DFT results

BaScCuSe₃ (space group Cmcm), +3% [100] uniaxial strain by SevenNet-l3i5 (machine-learned potential) => strain energy per atom 4.964 meV/atom, σ_uniaxial (tensile > 0) 2.152 GPa
V6MnCo (space group Cmmm), at 2.5 GPa by DFT (PBEsol) => density of states N(E) averaged over approximately EF ± 0.4 eV 0.854 states/eV per atom
CBr3F (space group Pnma), at 4.5 GPa by r2SCAN+D3(BJ) => direction-averaged hole mass mh (harmonic mean) 1.904 m0
DyZnAl (space group P6̄2m) by SevenNet-l3i5 (machine-learned potential) => average volume per atom 20 Å³ per atom
MgLaNi₂Al₂ (space group P3̄m1), in the MgLaNi₂Ga₂ lattice by MVS => density of states N(E) averaged over approximately EF ± 0.2 eV 0.619 states/eV per atom
RhRu7 (space group Fm-3m) by DFT (PBEsol) => formation enthalpy 0.1 eV/atom
Pd2Cu5 (space group C2/c) by EAM (force field) => Voigt–Reuss–Hill shear modulus 30.55 GPa, VRH Young's modulus 85.10 GPa, Poisson's ratio νH in the Hill approximation 0.393, vL (polycrystal) 4.208 km s⁻¹, speed of sound (shear waves, polycrystal) 1.769 km s⁻¹, elastic Debye temperature θD 254.0 K
TiPdNiGa (space group F4̄3m) by AM05 => average volume per atom 14 Å³ per atom
KFeTa₂O₆ (space group Fm3̄m) by DFT (PBEsol) (remark: not the ground state) => lowest q = 0 optical phonon frequency ν_opt (minus sign if imaginary) -171.0 cm⁻¹
AlSiTe₃ (space group C2/m) by GW (G₀W₀@r2SCAN) => calculated Eg (direct) 1.989 eV
Mg2LaNbO6 (space group C2/m) by DFT (PBEsol) => calculated energy gap 2.9 eV
VGe2 (space group Fddd) by DFT (PBEsol) => density of states N(E) averaged over approximately EF ± 0.2 eV 0.738 states/eV per atom, Voigt–Reuss–Hill shear modulus 87.21 GPa, VRH Young's modulus 218.0 GPa, Poisson's ratio νH in the Hill approximation 0.250, vL (polycrystal) 5.876 km s⁻¹, speed of sound (shear waves, polycrystal) 3.394 km s⁻¹
K₂BaCd₂S₄ (space group C2/m) by HSE06 hybrid DFT => average K-site bond length (14 nearest neighbors) 3.789 Å
MnCoGe (space group P6₃/mmc) by r2SCAN meta-GGA => density of states N(E) averaged over approximately EF ± 0.2 eV 0.548 states/eV per atom, spin polarization near the Fermi level -10.67 %, maximum spin magnetic moment on a single atom 3.410 Bohr magnetons; vs experimental value: ordered moment = 2.4 μB (hexagonal Ni2In-type, for Mn, NMR)
RuPt₂Ni₂Ga₅ (space group P4mm) by r2SCAN meta-GGA => average volume per atom 13 Å³ per atom
Ir₄CoAl₅ (space group P4/mmm), +1.2% equibiaxial strain in (001) by r2SCAN meta-GGA => average volume per atom 13 Å³ per atom
WGe₂ (space group Fddd) by DFT (PBEsol) => average volume per atom 15 Å³ per atom
ScTa₂Ga₄ (space group I4/mmm) by HSE06 hybrid DFT => B0 137 GPa
FePt₆Pd (space group P4/mmm) by EAM (force field) => B0 280 GPa
Cu₆MoO₈ (space group Pm3̄), -1.2% [110] uniaxial strain by r2SCAN meta-GGA => average volume per atom 11 Å³ per atom
Cs₂AuP (space group Cmcm) by r2SCAN meta-GGA => electron effective mass m* 0.41 m0
Cu₃TeO₃F₃ (space group R3) by SevenNet-0 (machine-learned potential) => lowest q = 0 optical phonon frequency ν_opt (minus sign if imaginary) -30.81 cm⁻¹
NbTaInC (space group P3̄m1) by r2SCAN meta-GGA => mass density 10.62 g/cm³, avg. NN distance rNN 2.395 Å, lattice parameter a 3.164 Å, lattice parameter c 14.45 Å, average Ta-site bond length (3 nearest neighbors) 2.183 Å
In₄Al₃P₆As (space group R3m) by r2SCAN meta-GGA => average volume per atom 24 Å³ per atom
Y4C2SeS (space group R3m) by r2SCAN meta-GGA => average volume per atom 20 Å³ per atom
Ti₃Nb₃Pd₂ (space group R32) by MS0 => calculated energy gap 0.0 eV
ordered Al₂Se₂Te₀.₅S₀.₅ (space group Pmm2), +3% equibiaxial strain in (100) by mBJ => direction-averaged hole mass mh (harmonic mean) 2.086 m0
LiGaSnSe4 (space group Aem2) by TPSS (remark: doubtful: it includes the strain energy of another functional's geometry) => formation enthalpy -0.6 eV/atom
C₆F₄I₂ (space group P2₁/c) by HSE06+D3 => calculated Eg (direct) 4.028 eV
UAsSe (space group I4/mmm) by SevenNet-l3i5 (machine-learned potential) => Voigt–Reuss–Hill shear modulus 44.66 GPa, VRH Young's modulus 113.9 GPa, elastic modulus C11 135.8 GPa, elastic modulus C12 62.78 GPa, elastic modulus C13 53.98 GPa, elastic modulus C33 148.9 GPa
ZrCoNiZn (space group F222) by PET-OMat-S (machine-learned potential) (remark: doubtful: it relaxed to a cell whose proportions differ from the given one's by over 8%) => Voigt–Reuss–Hill shear modulus 36.76 GPa, VRH Young's modulus 101.5 GPa, Poisson's ratio νH in the Hill approximation 0.381, vL (polycrystal) 4.843 km s⁻¹, speed of sound (shear waves, polycrystal) 2.127 km s⁻¹, elastic Debye temperature θD 296.6 K
YAgO3 (space group R-3c) by WC => calculated energy gap 0.0 eV